W2Mo intermetallic (space group Cmmm), (0 1 0) surface plane, 4.8 Å slab
functional: GGA-PBE
WF: 4.09 eV

Ag, (0001) slab, ~7 Å thick
functional: RPBE
WF: 4.35 eV

niobium vanadium carbide (NbVC) (space group P3m1), (11-20) surface plane, 6.0 Å slab
functional: DFT-LDA
WF: 3.70 eV

(1 1 0)-oriented CsCl-type SiRu surface, 8.2 Å slab
functional: RPBE
WF: 4.76 eV

(1 1 0)-oriented half-Heusler TiPtGe surface (space group F-43m), 6.4 Å slab
functional: GGA-PBE
WF: 4.28 eV

(1 1 1)-oriented L12 TaCo3 surface, 6.2 Å slab
functional: GGA-PBEsol
WF: 5.08 eV

PbSi3C3Sn, P substituting for C (site 1 of 3) in a sheet, 8.33% P
functional: vdW-DF
remark: doubtful: the k-mesh, or the interpolation on it, may be too coarse
WF: 4.12 eV

titanium silicide (TiSi), (100) slab, around 11 angstroms thick, outermost titanium swapped out for tantalum
functional: GGA-PBE
WF: 4.07 eV

Hf2PtNiSn2 intermetallic (space group R3m), (11-20) surface plane, 8.7 Å slab
functional: PW91
WF: 4.01 eV

ZrTiSe3Te (space group Pm), two-dimensional crystal, thickness 1 layer
functional: DFT-LDA
remark: doubtful
WF: 5.34 eV

(1 1 0)-oriented CsCl-type AlNi surface, 16.4 Å slab
functional: r²SCAN
WF: 4.87 eV
observed: work function = 4.81 eV (CsCl structure (B2), (110) face, photoemission low-energy cutoff)

rock-salt TiC (space group Fm-3m), (110) surface, 7.7 Å film
functional: DFT-LDA
WF: 4.42 eV
observed: work function = 3.7 eV ((110) face)

TiCoCuAl intermetallic (space group P4mm), (1 1 0) surface plane, 9.9 Å slab
functional: GGA-PBEsol
WF: 4.33 eV

(0 0 1)-oriented rock-salt HfN surface, 9.0 Å slab
functional: GGA-PBEsol
WF: 2.22 eV
observed: HfN (Fm-3m): work function = 3.7 eV

nickel germanide (NiGe), (001) slab, around 9 angstroms thick, outermost germanium swapped out for aluminum
functional: rev-vdW-DF2
WF: 4.23 eV

vanadium silicide (VSi) (space group Amm2), (0 1 0) surface plane, 9.0 Å slab
functional: revPBE
WF: 3.96 eV

titanium tantalum silicide (TiTaSi4) (space group Amm2), (0 1 0) surface plane, 7.1 Å slab
functional: BLYP
WF: 4.34 eV

Ti3Pd5 intermetallic (space group P4/mmm), (1 1 0) surface plane, 9.3 Å slab
functional: r²SCAN
WF: 4.38 eV

Mn2CuSn intermetallic (space group Ama2), (1 0 0) surface plane, 8.6 Å slab
functional: DFT-LDA
WF: 4.54 eV

PdSn4 (space group Ccce), (110) surface, 8.4 Å film
functional: r²SCAN
WF: 4.31 eV

(1 1 0)-oriented Rh surface, 4.0 Å slab
functional: DFT-LDA
WF: 4.79 eV
observed: work function = 4.8 eV ((110) face)

La2Cu2Cd (space group Cmmm), (100) surface, 4.3 Å film
functional: GGA-PBE
WF: 3.06 eV

Pt2STe, neutral S vacancy in a sheet, 36-atom cell
functional: DFT-LDA
remark: doubtful
WF: 4.83 eV

rock-salt ZrC (space group Fm-3m), (001) surface, 11.8 Å film
functional: GGA-PBE
WF: 4.08 eV
observed: ZrC (Fm-3m): work function = 3.8 eV